Simulation summary

compound & symmetry & system & lab value & method & remark & result \\
\hline
γ-FeO(OH) & Cmc21 & - & - & r2SCAN+U+rVV10 & - & sliding barrier ΔE$_{slide}$ 20.10 meV/Å^2; energy barrier for interlayer sliding at the more resistant gap if two exist 20.10 meV/Å^2 \\
rock-salt CaTe & Fm-3m & - & optical gap 4.1 eV & an optimally tuned hybrid with spin-orbit coupling & - & calculated VBM–CBM gap 2.62 eV \\
Tb5Pd2Bi & I4/mcm & - & - & r2SCAN & - & ρ$_{calc}$ 9.63 g/cm^3; formation energy with respect to competing phases 7 meV/atom; DOS(E$_F$) 0.72 per eV per atom \\
V$_2$Ti$_3$Ge$_3$ & P6$_3$/mcm, #193 & (0001) facet & - & RPBE & - & N adsorption energy (RPBE) -2.25 eV \\
ordered MgTe$_{0.25}$Se$_{0.75}$ & P-43m, #215 & (2 1 1) facet & - & r2SCAN+rVV10 & - & E$_{surf}$ 0.77 J/m2 \\
LiIrO3 & Cmcm & no spin & - & r2SCAN & - & V/N 10.1 Å3/atom \\
NiGe$_2$ & Cmce, #64 & - & - & RPBE & - & adsorption energy of CO calculated with the RPBE functional -1.03 eV; adsorption energy of COOH calculated with the RPBE functional -0.17 eV; RPBE adsorption energy difference (CO minus COOH) -0.86 eV \\
AlIn$_2$N$_3$ & Cmc2$_1$, #36 & - & - & the study of doping limits (r2SCAN, against HSE06's band edges) & - & n-type Fermi-level pinning position below the conduction band edge -1.79 eV; lowest Fermi level attainable by p-type doping, referenced to the VBM 0.31 eV; lower of the two doping limits, each measured into the gap from its band edge -1.79 eV \\
Ru$_3$MoP$_2$ & Pmn2$_1$, #31 & - & - & r2SCAN & - & ρ$_{calc}$ 9.62 g/cm^3; formation energy with respect to competing phases -40 meV/atom; cohesive energy of the solid 5.77 eV/atom; DOS(E$_F$) 0.44 per eV per atom \\
pyrochlore Sn$_2$Lu$_2$O$_7$ & - & - & - & r2SCAN & no self-trapped carrier was found & self-trapping energy E$_{ST}$ for electrons 0.00 eV; electron self-trapping energy at a metal or metalloid site 0.00 eV \\
VTa$_5$C$_6$ & C2/m, #12 & compare: elements & - & LDA & - & V$_0$ (LDA) 10.45 Å3/atom; LDA formation energy -0.643 eV/atom; largest magnetic moment on any atom from DFT-LDA 0.00 μ_B \\
CrCu$_3$Te$_4$ & P-43m, #215 & (1 1 1) facet & - & r2SCAN & - & molecular H$_2$O adsorption energy (DFT, r2SCAN) -0.81 eV \\
Fe$_3$LaSr$_2$O$_9$ & P-3m1, #164 & - & - & r2SCAN & - & calculated VBM–CBM gap 0.31 eV \\
InCa$_2$N & Cmcm, #63 & - & - & PBEsol & - & B$_0$ 48 GPa \\
ordered Cd$_{0.5}$Zn$_{0.5}$Te & P-4m2, #115 & - & - & r2SCAN+rVV10 & - & shear modulus of elasticity 18 GPa; E 48 GPa \\
Sr4BiO7 & P21 & - & - & r2SCAN+rVV10 & - & shear modulus of elasticity 42 GPa; E 109 GPa \\